Relaxed structures from a DFT study of Mn on W's site in WSe2 (P63/mmc)

They can include metastable forms and reference structures, such as a clean host or a free molecule. Learned potentials proposed many of the starting structures, and made any amorphous part.

A periodic cell (MnSe36W17, charge -3, net moment 2 μB), relaxed in HSE06 with forces of up to 0.25 eV/Å left:
54
Lattice="9.9001 0 0 4.95 8.5737 0 0 0 13.1509" pbc="T T T"
Se 4.959 0.941 1.59
Se 3.302 3.814 1.641
Se 6.599 3.828 1.635
Se 4.959 6.66 1.63
Se 8.271 6.68 1.621
Se 11.54 6.685 1.594
Se 1.632 0.966 1.698
Se 8.269 0.966 1.701
Se 9.902 3.783 1.702
W 3.374 1.902 3.287
W 6.518 1.926 3.286
Mn 9.901 1.903 3.281
W 4.949 4.765 3.284
W 8.216 4.808 3.287
W 11.579 4.826 3.285
W 13.177 7.543 3.282
W 6.619 7.565 3.281
W 9.907 7.628 3.285
Se 1.633 0.967 4.873
Se 8.268 0.965 4.867
Se 3.303 3.816 4.928
Se 6.596 3.829 4.936
Se 9.901 3.795 4.878
Se 4.959 6.662 4.934
Se 8.268 6.684 4.948
Se 4.958 0.94 4.982
Se 11.543 6.686 4.974
Se 11.541 4.694 8.145
Se 3.299 1.903 8.203
Se 6.6 1.944 8.203
Se 9.915 1.9 8.185
Se 4.932 4.772 8.215
Se 8.265 4.769 8.213
Se 6.599 7.618 8.211
Se 9.931 7.632 8.236
Se 13.158 7.642 8.254
W 1.652 0.962 9.859
W 4.965 1.021 9.859
W 8.27 1.056 9.86
W 3.267 3.802 9.859
W 6.608 3.84 9.859
W 9.928 3.789 9.86
W 11.546 6.498 9.86
W 4.948 6.678 9.859
W 8.262 6.674 9.858
Se 3.298 1.903 11.514
Se 6.599 1.943 11.516
Se 9.917 1.899 11.535
Se 4.932 4.771 11.503
Se 8.264 4.769 11.504
Se 6.6 7.618 11.505
Se 9.931 7.63 11.481
Se 13.159 7.641 11.466
Se 11.542 4.694 11.574

A periodic cell (MnSe36W17, charge -3, net moment 4 μB), relaxed in HSE06 with forces of up to 0.15 eV/Å left:
54
Lattice="9.9001 0 0 4.95 8.5737 0 0 0 13.1509" pbc="T T T"
Se 4.968 0.94 1.579
Se 6.605 3.826 1.64
Se 4.963 6.662 1.639
Se 8.268 6.685 1.621
Se 11.54 6.692 1.591
Se 1.681 0.936 1.655
Se 8.244 0.949 1.675
Se 3.284 3.808 1.652
Se 9.895 3.848 1.658
Mn 9.832 1.818 3.283
W 3.379 1.877 3.282
W 6.512 1.912 3.286
W 4.947 4.761 3.284
W 8.236 4.819 3.283
W 11.556 4.842 3.287
W 13.166 7.545 3.282
W 6.636 7.575 3.285
W 9.911 7.635 3.284
Se 1.674 0.936 4.905
Se 8.243 0.953 4.89
Se 3.284 3.807 4.917
Se 6.606 3.828 4.927
Se 9.899 3.854 4.922
Se 4.961 6.663 4.931
Se 8.268 6.684 4.947
Se 4.96 0.938 4.99
Se 11.545 6.696 4.978
Se 3.3 1.907 8.203
Se 6.603 1.907 8.203
Se 9.902 1.91 8.201
Se 4.951 4.766 8.2
Se 8.251 4.764 8.201
Se 11.549 4.76 8.198
Se 6.598 7.621 8.203
Se 9.903 7.623 8.207
Se 13.2 7.625 8.205
W 1.656 0.957 9.858
W 4.956 0.963 9.86
W 8.258 0.963 9.86
W 3.302 3.817 9.86
W 6.604 3.815 9.859
W 9.906 3.818 9.861
W 4.954 6.673 9.86
W 8.252 6.671 9.86
W 11.557 6.663 9.859
Se 3.3 1.907 11.517
Se 6.603 1.908 11.518
Se 9.904 1.908 11.518
Se 4.951 4.764 11.519
Se 8.249 4.764 11.518
Se 11.55 4.76 11.521
Se 6.6 7.623 11.517
Se 9.904 7.622 11.513
Se 13.199 7.625 11.514

A periodic cell (MnSe36W17, charge -2, net moment 5 μB), relaxed in HSE06 with forces of up to 0.15 eV/Å left:
54
Lattice="9.9001 0 0 4.95 8.5737 0 0 0 13.1509" pbc="T T T"
Se 5.02 0.91 1.526
Se 8.27 0.941 1.634
Se 6.622 3.805 1.618
Se 9.922 3.841 1.634
Se 4.98 6.636 1.613
Se 8.291 6.674 1.598
Se 11.577 6.707 1.551
Se 1.712 0.929 1.653
Se 3.272 3.769 1.659
Mn 9.876 1.656 3.272
W 3.46 1.79 3.26
W 6.544 1.89 3.261
W 4.962 4.736 3.259
W 8.248 4.796 3.255
W 11.531 4.891 3.256
W 13.204 7.542 3.262
W 6.645 7.55 3.263
W 9.949 7.63 3.259
Se 1.718 0.923 4.875
Se 8.262 0.935 4.895
Se 3.27 3.77 4.856
Se 6.626 3.807 4.899
Se 9.924 3.826 4.87
Se 4.979 6.633 4.911
Se 8.294 6.667 4.92
Se 5.018 0.909 4.993
Se 11.574 6.701 4.967
Se 3.3 1.903 8.179
Se 6.603 1.904 8.181
Se 9.901 1.906 8.178
Se 4.948 4.759 8.179
Se 8.252 4.759 8.177
Se 11.547 4.759 8.176
Se 6.599 7.618 8.18
Se 9.9 7.618 8.183
Se 13.202 7.62 8.18
W 1.655 0.955 9.832
W 4.956 0.957 9.833
W 8.259 0.956 9.832
W 3.302 3.813 9.833
W 6.606 3.814 9.833
W 9.905 3.815 9.834
W 4.955 6.669 9.833
W 8.254 6.667 9.833
W 11.557 6.668 9.833
Se 3.299 1.902 11.486
Se 6.603 1.903 11.485
Se 9.902 1.904 11.487
Se 4.948 4.759 11.487
Se 8.251 4.759 11.489
Se 11.548 4.76 11.489
Se 6.599 7.619 11.485
Se 9.9 7.616 11.482
Se 13.202 7.62 11.485

A periodic cell (MnSe36W17, charge -2, net moment 3 μB), relaxed in HSE06 with forces of up to 0.12 eV/Å left:
54
Lattice="9.9001 0 0 4.95 8.5737 0 0 0 13.1509" pbc="T T T"
Se 1.733 0.91 1.621
Se 4.991 0.921 1.573
Se 3.312 3.802 1.625
Se 6.609 3.825 1.598
Se 9.915 3.79 1.636
Se 8.309 6.64 1.59
Se 4.985 6.686 1.633
Se 11.552 6.653 1.562
Se 8.26 0.939 1.663
Mn 9.934 1.666 3.262
W 3.396 1.884 3.26
W 6.546 1.929 3.259
W 4.969 4.76 3.259
W 8.229 4.768 3.257
W 11.578 4.808 3.258
W 6.711 7.579 3.26
W 9.942 7.591 3.259
W 13.14 7.559 3.259
Se 1.735 0.908 4.9
Se 4.992 0.919 4.945
Se 8.259 0.939 4.856
Se 3.312 3.803 4.894
Se 6.61 3.825 4.919
Se 9.916 3.787 4.879
Se 8.31 6.637 4.926
Se 4.985 6.685 4.887
Se 11.553 6.652 4.954
Se 3.3 1.904 8.18
Se 6.601 1.904 8.181
Se 9.9 1.905 8.177
Se 4.948 4.762 8.178
Se 8.25 4.759 8.177
Se 11.547 4.759 8.176
Se 6.599 7.617 8.18
Se 9.899 7.619 8.183
Se 13.2 7.62 8.18
W 1.654 0.955 9.833
W 4.954 0.956 9.835
W 8.257 0.956 9.833
W 3.302 3.814 9.834
W 6.604 3.814 9.834
W 9.904 3.813 9.834
W 4.954 6.669 9.834
W 8.253 6.666 9.834
W 11.555 6.666 9.834
Se 3.298 1.903 11.488
Se 6.603 1.903 11.488
Se 9.901 1.903 11.489
Se 4.948 4.761 11.489
Se 8.25 4.758 11.491
Se 11.547 4.759 11.491
Se 6.6 7.618 11.487
Se 9.9 7.616 11.485
Se 13.2 7.619 11.487

A periodic cell (MnSe36W17, charge +1), relaxed in DD-RSH-CAM with forces of up to 0.16 eV/Å left:
54
Lattice="9.9001 0 0 4.95 8.5737 0 0 0 13.1509" pbc="T T T"
Se 4.965 0.963 1.642
Se 3.304 3.813 1.631
Se 6.62 3.826 1.627
Se 4.972 6.68 1.627
Se 8.279 6.686 1.596
Se 11.565 6.678 1.639
Se 1.608 0.972 1.69
Se 8.328 0.997 1.704
Se 9.896 3.77 1.688
W 3.302 1.901 3.288
W 6.601 1.923 3.288
Mn 9.909 1.911 3.287
W 4.953 4.764 3.287
W 8.247 4.808 3.287
W 11.548 4.767 3.285
W 6.64 7.594 3.286
W 9.901 7.621 3.287
W 13.214 7.609 3.287
Se 1.607 0.972 4.883
Se 4.964 0.962 4.933
Se 8.326 0.994 4.872
Se 3.303 3.813 4.942
Se 6.621 3.826 4.948
Se 9.898 3.767 4.882
Se 4.973 6.679 4.946
Se 11.565 6.676 4.934
Se 8.279 6.685 4.978
Se 3.311 1.91 8.208
Se 6.612 1.91 8.208
Se 9.913 1.912 8.21
Se 4.961 4.769 8.211
Se 8.263 4.769 8.208
Se 11.561 4.769 8.207
Se 6.612 7.629 8.209
Se 9.912 7.628 8.21
Se 13.212 7.628 8.208
W 1.667 0.964 9.864
W 4.967 0.966 9.863
W 8.268 0.965 9.863
W 3.316 3.821 9.863
W 6.619 3.821 9.862
W 9.917 3.822 9.862
W 4.967 6.682 9.864
W 8.267 6.68 9.863
W 11.568 6.679 9.862
Se 3.311 1.911 11.518
Se 6.612 1.912 11.517
Se 9.912 1.913 11.515
Se 4.961 4.769 11.514
Se 8.263 4.77 11.516
Se 11.56 4.77 11.517
Se 6.612 7.629 11.518
Se 9.912 7.628 11.515
Se 13.211 7.629 11.517

A periodic cell (MnSe36W17, charge +1), relaxed in DD-RSH-CAM:
54
Lattice="9.9001 0 0 4.95 8.5737 0 0 0 13.1509" pbc="T T T"
Se 4.967 0.943 1.601
Se 3.306 3.815 1.641
Se 6.612 3.821 1.637
Se 4.964 6.673 1.636
Se 8.283 6.689 1.597
Se 11.548 6.691 1.599
Se 1.677 0.941 1.658
Se 8.261 0.958 1.661
Se 9.905 3.846 1.653
W 3.362 1.893 3.288
W 6.556 1.906 3.288
Mn 9.914 1.915 3.287
W 4.955 4.764 3.287
W 8.236 4.829 3.287
W 11.571 4.825 3.286
W 6.649 7.573 3.287
W 9.915 7.629 3.287
W 13.18 7.579 3.286
Se 1.677 0.941 4.919
Se 8.261 0.957 4.914
Se 3.306 3.816 4.933
Se 6.613 3.821 4.937
Se 9.905 3.845 4.917
Se 4.964 6.671 4.938
Se 4.967 0.941 4.974
Se 8.283 6.689 4.977
Se 11.549 6.69 4.974
Se 3.311 1.911 8.21
Se 6.613 1.911 8.21
Se 9.912 1.911 8.21
Se 4.962 4.769 8.211
Se 8.262 4.769 8.21
Se 11.561 4.768 8.21
Se 6.611 7.628 8.21
Se 9.912 7.628 8.213
Se 13.212 7.629 8.209
W 1.666 0.964 9.863
W 4.967 0.966 9.863
W 8.268 0.965 9.863
W 3.317 3.822 9.863
W 6.618 3.821 9.862
W 9.917 3.822 9.862
W 4.967 6.681 9.863
W 8.266 6.679 9.863
W 11.569 6.679 9.863
Se 3.311 1.912 11.516
Se 6.613 1.912 11.516
Se 9.911 1.912 11.515
Se 4.962 4.77 11.515
Se 8.262 4.769 11.515
Se 11.561 4.769 11.515
Se 6.611 7.629 11.516
Se 9.912 7.628 11.512
Se 13.212 7.629 11.516

A periodic cell (MnSe36W17, net moment 1 μB), relaxed in DD-RSH-CAM with forces of up to 0.10 eV/Å left:
54
Lattice="9.9001 0 0 4.95 8.5737 0 0 0 13.1509" pbc="T T T"
Se 4.961 0.937 1.591
Se 6.614 3.812 1.646
Se 4.959 6.648 1.625
Se 8.275 6.699 1.586
Se 11.54 6.7 1.588
Se 1.668 0.929 1.676
Se 8.267 0.949 1.69
Se 3.287 3.803 1.655
Se 9.901 3.882 1.657
W 3.371 1.871 3.289
W 6.536 1.897 3.289
Mn 9.93 1.973 3.289
W 4.952 4.761 3.288
W 8.22 4.863 3.288
W 11.562 4.858 3.289
W 6.623 7.526 3.287
W 13.19 7.537 3.286
W 9.905 7.633 3.289
Se 1.669 0.929 4.905
Se 8.268 0.949 4.887
Se 3.288 3.803 4.922
Se 6.615 3.812 4.93
Se 9.902 3.888 4.92
Se 4.958 6.648 4.949
Se 4.96 0.935 4.987
Se 8.274 6.7 4.99
Se 11.544 6.703 4.988
Se 3.31 1.911 8.208
Se 6.613 1.911 8.209
Se 9.912 1.912 8.208
Se 4.961 4.767 8.209
Se 8.261 4.769 8.21
Se 11.562 4.769 8.209
Se 6.61 7.628 8.21
Se 9.913 7.629 8.213
Se 13.213 7.628 8.209
W 1.665 0.964 9.863
W 4.967 0.966 9.863
W 8.268 0.964 9.863
W 3.316 3.82 9.863
W 6.616 3.82 9.863
W 9.916 3.821 9.863
W 4.966 6.678 9.863
W 8.266 6.679 9.863
W 11.569 6.679 9.863
Se 3.311 1.911 11.517
Se 6.614 1.91 11.517
Se 9.912 1.912 11.517
Se 4.961 4.767 11.517
Se 8.262 4.768 11.515
Se 11.562 4.769 11.516
Se 6.611 7.628 11.516
Se 9.914 7.628 11.513
Se 13.213 7.628 11.516

A periodic cell (MnSe36W17, net moment 1 μB), relaxed in DD-RSH-CAM with forces of up to 0.24 eV/Å left:
54
Lattice="9.9001 0 0 4.95 8.5737 0 0 0 13.1509" pbc="T T T"
Se 1.7 0.913 1.625
Se 4.963 0.944 1.607
Se 6.613 3.818 1.644
Se 9.894 3.893 1.615
Se 4.96 6.67 1.642
Se 8.273 6.686 1.612
Se 11.546 6.693 1.608
Se 8.246 0.947 1.651
Se 3.284 3.805 1.651
W 3.338 1.872 3.288
W 6.562 1.895 3.288
Mn 9.886 1.911 3.288
W 4.946 4.757 3.288
W 8.253 4.818 3.289
W 11.538 4.817 3.288
W 6.645 7.591 3.287
W 9.911 7.632 3.288
W 13.173 7.588 3.288
Se 8.247 0.946 4.925
Se 3.285 3.804 4.925
Se 6.613 3.817 4.933
Se 4.961 6.67 4.933
Se 1.702 0.912 4.953
Se 4.964 0.943 4.969
Se 9.894 3.895 4.962
Se 8.272 6.687 4.963
Se 11.546 6.692 4.968
Se 3.312 1.912 8.209
Se 6.613 1.912 8.21
Se 9.913 1.913 8.209
Se 4.962 4.77 8.21
Se 8.262 4.771 8.209
Se 11.562 4.77 8.209
Se 6.612 7.628 8.209
Se 9.912 7.628 8.211
Se 13.214 7.629 8.21
W 1.668 0.964 9.863
W 4.967 0.966 9.864
W 8.269 0.966 9.863
W 3.317 3.822 9.863
W 6.618 3.823 9.863
W 9.918 3.824 9.863
W 4.968 6.68 9.864
W 8.266 6.68 9.863
W 11.569 6.68 9.863
Se 3.311 1.912 11.518
Se 6.614 1.913 11.517
Se 9.914 1.913 11.517
Se 4.962 4.769 11.517
Se 8.262 4.77 11.517
Se 11.562 4.77 11.517
Se 6.612 7.628 11.517
Se 9.913 7.627 11.515
Se 13.213 7.628 11.517

A periodic cell (MnSe36W17, charge -1, net moment 2 μB), relaxed in DD-RSH-CAM with forces of up to 0.19 eV/Å left:
54
Lattice="9.9001 0 0 4.95 8.5737 0 0 0 13.1509" pbc="T T T"
Se 1.703 0.9 1.629
Se 4.965 0.938 1.59
Se 6.608 3.813 1.645
Se 9.887 3.913 1.617
Se 4.955 6.651 1.632
Se 8.268 6.692 1.599
Se 11.541 6.7 1.593
Se 8.262 0.952 1.679
Se 3.262 3.791 1.662
W 3.355 1.846 3.283
W 6.542 1.898 3.286
Mn 9.916 1.927 3.284
W 4.939 4.751 3.284
W 8.223 4.846 3.285
W 11.526 4.85 3.284
W 6.629 7.54 3.284
W 9.905 7.633 3.284
W 13.183 7.555 3.282
Se 1.7 0.9 4.936
Se 8.261 0.952 4.89
Se 3.262 3.791 4.906
Se 6.607 3.814 4.925
Se 4.954 6.652 4.935
Se 4.962 0.935 4.979
Se 9.888 3.915 4.954
Se 8.269 6.691 4.97
Se 11.544 6.701 4.974
Se 3.298 1.904 8.204
Se 6.6 1.905 8.205
Se 9.9 1.906 8.205
Se 4.947 4.761 8.204
Se 8.248 4.762 8.205
Se 11.548 4.762 8.203
Se 6.598 7.62 8.205
Se 9.899 7.622 8.208
Se 13.2 7.622 8.205
W 1.654 0.956 9.86
W 4.953 0.959 9.86
W 8.255 0.957 9.86
W 3.301 3.813 9.86
W 6.603 3.814 9.86
W 9.903 3.816 9.86
W 4.953 6.67 9.86
W 8.252 6.671 9.86
W 11.555 6.67 9.859
Se 3.298 1.903 11.517
Se 6.601 1.904 11.515
Se 9.9 1.905 11.515
Se 4.948 4.76 11.515
Se 8.248 4.762 11.515
Se 11.549 4.762 11.515
Se 6.598 7.62 11.514
Se 9.901 7.62 11.512
Se 13.2 7.62 11.514

A periodic cell (MnSe36W17, charge -2, net moment 3 μB), relaxed in DD-RSH-CAM with forces of up to 0.23 eV/Å left:
54
Lattice="9.9001 0 0 4.95 8.5737 0 0 0 13.1509" pbc="T T T"
Se 1.768 0.893 1.602
Se 4.991 0.917 1.565
Se 8.219 0.922 1.629
Se 3.315 3.804 1.62
Se 6.615 3.822 1.603
Se 9.909 3.815 1.624
Se 8.313 6.639 1.578
Se 11.549 6.643 1.562
Se 4.985 6.685 1.63
Mn 9.927 1.716 3.247
W 3.407 1.889 3.26
W 6.539 1.921 3.261
W 4.97 4.759 3.26
W 8.233 4.789 3.261
W 11.584 4.803 3.264
W 6.724 7.565 3.256
W 9.934 7.585 3.259
W 13.14 7.553 3.256
Se 1.754 0.9 4.903
Se 8.231 0.931 4.875
Se 3.317 3.803 4.903
Se 6.614 3.821 4.918
Se 9.912 3.824 4.91
Se 8.31 6.644 4.941
Se 4.984 6.689 4.886
Se 4.987 0.913 4.955
Se 11.554 6.65 4.957
Se 3.299 1.902 8.178
Se 6.6 1.903 8.179
Se 9.9 1.903 8.175
Se 4.948 4.762 8.175
Se 8.251 4.758 8.175
Se 11.547 4.757 8.173
Se 6.598 7.617 8.177
Se 9.9 7.619 8.18
Se 13.199 7.619 8.177
W 1.654 0.953 9.834
W 4.954 0.955 9.835
W 8.256 0.954 9.834
W 3.302 3.813 9.834
W 6.603 3.813 9.834
W 9.904 3.811 9.834
W 4.954 6.669 9.834
W 8.253 6.666 9.834
W 11.555 6.665 9.834
Se 3.298 1.902 11.492
Se 6.602 1.902 11.49
Se 9.901 1.901 11.492
Se 4.949 4.76 11.492
Se 8.25 4.757 11.493
Se 11.547 4.757 11.493
Se 6.6 7.617 11.49
Se 9.9 7.615 11.488
Se 13.199 7.618 11.491

A periodic cell (MnSe36W17, charge -3, net moment 2 μB), relaxed in DD-RSH-CAM with forces of up to 0.17 eV/Å left:
54
Lattice="9.9001 0 0 4.95 8.5737 0 0 0 13.1509" pbc="T T T"
Se 1.721 0.911 1.633
Se 4.957 0.94 1.598
Se 3.296 3.821 1.644
Se 6.599 3.834 1.633
Se 9.887 3.853 1.644
Se 8.286 6.669 1.603
Se 11.528 6.668 1.588
Se 8.202 0.931 1.657
Se 4.964 6.698 1.651
Mn 9.863 1.827 3.282
W 3.367 1.913 3.285
W 6.519 1.93 3.286
W 4.949 4.78 3.284
W 8.216 4.817 3.284
W 11.569 4.821 3.287
W 6.687 7.58 3.284
W 9.904 7.609 3.284
W 13.129 7.561 3.283
Se 1.72 0.909 4.935
Se 8.204 0.932 4.908
Se 3.298 3.82 4.928
Se 6.599 3.835 4.937
Se 9.89 3.858 4.932
Se 4.964 6.7 4.918
Se 4.954 0.938 4.972
Se 8.285 6.669 4.966
Se 11.53 6.672 4.98
Se 11.542 4.705 8.146
Se 3.3 1.907 8.204
Se 6.6 1.938 8.202
Se 9.917 1.904 8.186
Se 4.937 4.771 8.211
Se 8.261 4.77 8.209
Se 6.599 7.618 8.208
Se 9.925 7.632 8.228
Se 13.162 7.638 8.248
W 1.656 0.962 9.858
W 4.966 1.012 9.86
W 8.271 1.047 9.859
W 3.27 3.81 9.86
W 6.61 3.837 9.859
W 9.925 3.799 9.86
W 11.543 6.516 9.86
W 4.952 6.676 9.86
W 8.258 6.674 9.858
Se 3.299 1.906 11.515
Se 6.6 1.938 11.517
Se 9.918 1.903 11.533
Se 4.938 4.771 11.508
Se 8.26 4.77 11.509
Se 6.601 7.619 11.508
Se 9.925 7.628 11.488
Se 13.164 7.638 11.473
Se 11.543 4.705 11.574

A periodic cell (MnSe36W17, charge -3, net moment 4 μB), relaxed in DD-RSH-CAM with forces of up to 0.17 eV/Å left:
54
Lattice="9.9001 0 0 4.95 8.5737 0 0 0 13.1509" pbc="T T T"
Se 1.746 0.907 1.604
Se 4.958 0.945 1.606
Se 8.173 0.92 1.613
Se 3.293 3.818 1.647
Se 6.597 3.828 1.636
Se 9.894 3.863 1.622
Se 8.281 6.663 1.604
Se 11.534 6.665 1.593
Se 4.958 6.715 1.664
Mn 9.892 1.838 3.283
W 3.369 1.896 3.284
W 6.525 1.916 3.283
W 4.947 4.779 3.284
W 8.223 4.816 3.284
W 11.556 4.829 3.284
W 6.699 7.596 3.285
W 9.907 7.603 3.284
W 13.111 7.584 3.285
Se 3.292 3.819 4.921
Se 6.597 3.828 4.93
Se 4.958 6.713 4.908
Se 1.748 0.905 4.964
Se 4.959 0.943 4.963
Se 8.174 0.921 4.957
Se 9.894 3.866 4.95
Se 8.282 6.662 4.964
Se 11.535 6.664 4.976
Se 3.299 1.907 8.202
Se 6.602 1.904 8.195
Se 9.901 1.906 8.202
Se 4.949 4.767 8.202
Se 8.25 4.764 8.2
Se 11.547 4.763 8.196
Se 6.598 7.622 8.195
Se 9.901 7.623 8.206
Se 13.199 7.624 8.197
W 1.658 0.949 9.859
W 4.961 0.963 9.861
W 8.249 0.955 9.859
W 3.299 3.821 9.86
W 6.604 3.808 9.859
W 9.906 3.821 9.86
W 4.955 6.678 9.86
W 8.245 6.676 9.859
W 11.557 6.67 9.859
Se 3.297 1.906 11.519
Se 6.604 1.904 11.526
Se 9.901 1.905 11.515
Se 4.951 4.764 11.517
Se 8.248 4.763 11.518
Se 11.547 4.763 11.522
Se 6.599 7.623 11.524
Se 9.901 7.618 11.514
Se 13.199 7.624 11.52

A periodic cell (MnSe36W17, charge -2, net moment 5 μB), relaxed in DD-RSH-CAM with forces of up to 0.26 eV/Å left:
54
Lattice="9.9001 0 0 4.95 8.5737 0 0 0 13.1509" pbc="T T T"
Se 5.022 0.909 1.521
Se 11.574 6.705 1.544
Se 1.743 0.905 1.624
Se 8.247 0.924 1.614
Se 6.622 3.805 1.613
Se 9.918 3.871 1.615
Se 4.981 6.632 1.61
Se 8.293 6.672 1.596
Se 3.269 3.767 1.655
Mn 9.886 1.712 3.265
W 3.459 1.792 3.257
W 6.537 1.893 3.26
W 4.962 4.735 3.259
W 8.248 4.799 3.256
W 11.533 4.891 3.258
W 6.649 7.546 3.262
W 13.2 7.531 3.26
W 9.954 7.632 3.259
Se 1.745 0.901 4.897
Se 8.242 0.923 4.907
Se 3.267 3.767 4.861
Se 6.624 3.807 4.902
Se 9.921 3.866 4.9
Se 4.979 6.63 4.912
Se 8.295 6.667 4.922
Se 5.018 0.908 4.997
Se 11.573 6.703 4.973
Se 3.3 1.902 8.177
Se 6.603 1.903 8.178
Se 9.901 1.905 8.175
Se 4.948 4.758 8.175
Se 8.251 4.758 8.175
Se 11.548 4.758 8.174
Se 6.598 7.616 8.177
Se 9.9 7.617 8.18
Se 13.202 7.619 8.177
W 1.654 0.954 9.832
W 4.955 0.955 9.834
W 8.258 0.955 9.833
W 3.302 3.811 9.834
W 6.604 3.812 9.834
W 9.904 3.813 9.835
W 4.954 6.667 9.834
W 8.253 6.667 9.833
W 11.556 6.667 9.833
Se 3.299 1.901 11.491
Se 6.603 1.902 11.49
Se 9.902 1.902 11.492
Se 4.948 4.758 11.493
Se 8.25 4.758 11.492
Se 11.549 4.759 11.493
Se 6.599 7.618 11.49
Se 9.9 7.616 11.487
Se 13.202 7.618 11.489

A periodic cell (MnSe36W17, charge -2, net moment 3 μB), relaxed in DD-RSH-CAM with forces of up to 0.11 eV/Å left:
54
Lattice="9.9001 0 0 4.95 8.5737 0 0 0 13.1509" pbc="T T T"
Se 1.78 0.873 1.568
Se 4.989 0.917 1.565
Se 8.219 0.913 1.601
Se 3.294 3.775 1.639
Se 6.627 3.794 1.618
Se 9.917 3.891 1.577
Se 4.976 6.669 1.624
Se 8.297 6.655 1.577
Se 11.567 6.667 1.575
W 3.397 1.821 3.26
W 6.552 1.871 3.257
Mn 9.966 1.881 3.259
W 4.967 4.743 3.258
W 8.246 4.809 3.259
W 11.548 4.823 3.258
W 6.688 7.555 3.257
W 9.931 7.605 3.259
W 13.172 7.568 3.259
Se 1.779 0.874 4.946
Se 8.221 0.911 4.918
Se 3.294 3.776 4.879
Se 6.627 3.794 4.897
Se 9.916 3.892 4.942
Se 4.977 6.668 4.893
Se 8.297 6.655 4.94
Se 11.568 6.665 4.942
Se 4.993 0.916 4.952
Se 3.299 1.898 8.177
Se 6.6 1.898 8.176
Se 9.899 1.899 8.176
Se 4.947 4.757 8.178
Se 8.249 4.755 8.176
Se 11.547 4.755 8.175
Se 6.597 7.615 8.177
Se 9.899 7.616 8.181
Se 13.198 7.618 8.174
W 1.655 0.949 9.834
W 8.253 0.95 9.834
W 4.954 0.954 9.836
W 3.301 3.807 9.834
W 6.603 3.807 9.834
W 9.903 3.81 9.834
W 4.952 6.668 9.834
W 8.25 6.664 9.834
W 11.557 6.664 9.833
Se 3.297 1.897 11.494
Se 6.601 1.897 11.494
Se 9.899 1.898 11.492
Se 4.948 4.756 11.491
Se 8.249 4.755 11.491
Se 11.549 4.755 11.492
Se 6.598 7.614 11.492
Se 9.9 7.612 11.488
Se 13.198 7.616 11.493

A periodic cell (MnSe36W17, charge -2, net moment 3 μB), relaxed in HSE06:
54
Lattice="9.9001 0 0 4.95 8.5737 0 0 0 13.1509" pbc="T T T"
Se 1.766 0.879 1.582
Se 4.99 0.918 1.572
Se 8.235 0.919 1.618
Se 3.293 3.775 1.643
Se 6.625 3.795 1.621
Se 9.916 3.881 1.587
Se 4.976 6.664 1.627
Se 8.295 6.655 1.584
Se 11.568 6.667 1.581
W 3.391 1.82 3.26
W 6.556 1.874 3.257
Mn 9.973 1.888 3.259
W 4.967 4.743 3.258
W 8.247 4.804 3.259
W 11.544 4.819 3.258
W 6.681 7.556 3.257
W 9.932 7.606 3.259
W 13.177 7.566 3.259
Se 1.766 0.88 4.932
Se 4.993 0.917 4.946
Se 8.236 0.918 4.901
Se 3.293 3.775 4.875
Se 6.625 3.794 4.894
Se 9.916 3.883 4.932
Se 4.976 6.664 4.89
Se 8.295 6.656 4.933
Se 11.569 6.666 4.936
Se 3.299 1.898 8.181
Se 6.6 1.898 8.18
Se 9.899 1.899 8.18
Se 4.947 4.757 8.182
Se 8.249 4.755 8.18
Se 11.548 4.755 8.179
Se 6.597 7.615 8.181
Se 9.899 7.616 8.185
Se 13.199 7.618 8.178
W 1.655 0.949 9.834
W 8.253 0.95 9.834
W 4.954 0.954 9.835
W 3.301 3.807 9.834
W 6.603 3.807 9.834
W 9.903 3.81 9.834
W 4.952 6.667 9.834
W 8.25 6.664 9.834
W 11.557 6.664 9.833
Se 3.297 1.897 11.49
Se 6.602 1.897 11.49
Se 9.899 1.899 11.488
Se 4.948 4.756 11.486
Se 8.249 4.755 11.487
Se 11.549 4.755 11.488
Se 6.598 7.614 11.488
Se 9.9 7.612 11.484
Se 13.198 7.616 11.489

A periodic cell (MnSe36W17, charge +1), relaxed in r2SCAN+rVV10:
54
Lattice="9.9001 0 0 4.95 8.5737 0 0 0 13.1509" pbc="T T T"
Se 4.964 0.959 1.623
Se 3.308 3.816 1.622
Se 6.618 3.821 1.621
Se 4.966 6.679 1.621
Se 8.273 6.683 1.603
Se 11.561 6.68 1.619
Se 1.599 0.988 1.691
Se 8.332 0.999 1.688
Se 9.905 3.754 1.69
W 3.31 1.909 3.287
W 6.611 1.911 3.287
Mn 9.909 1.911 3.287
W 4.958 4.766 3.287
W 8.251 4.789 3.287
W 11.56 4.771 3.287
W 6.623 7.607 3.287
W 9.906 7.623 3.287
W 13.21 7.624 3.287
Se 1.599 0.986 4.884
Se 8.332 0.998 4.886
Se 9.905 3.753 4.883
Se 4.965 0.958 4.952
Se 3.308 3.816 4.953
Se 6.618 3.82 4.953
Se 4.966 6.678 4.952
Se 8.273 6.682 4.971
Se 11.561 6.679 4.954
Se 3.311 1.911 8.201
Se 6.612 1.911 8.201
Se 9.912 1.912 8.202
Se 4.961 4.77 8.204
Se 8.263 4.769 8.201
Se 11.561 4.769 8.2
Se 6.612 7.629 8.201
Se 9.912 7.628 8.202
Se 13.212 7.628 8.201
W 1.667 0.965 9.863
W 4.967 0.965 9.863
W 8.268 0.964 9.863
W 3.316 3.821 9.863
W 6.619 3.821 9.862
W 9.917 3.822 9.862
W 4.967 6.682 9.863
W 8.267 6.68 9.863
W 11.568 6.679 9.862
Se 3.311 1.911 11.525
Se 6.612 1.911 11.524
Se 9.912 1.912 11.523
Se 4.962 4.769 11.521
Se 8.263 4.769 11.524
Se 11.56 4.769 11.524
Se 6.612 7.628 11.524
Se 9.912 7.628 11.523
Se 13.211 7.628 11.524
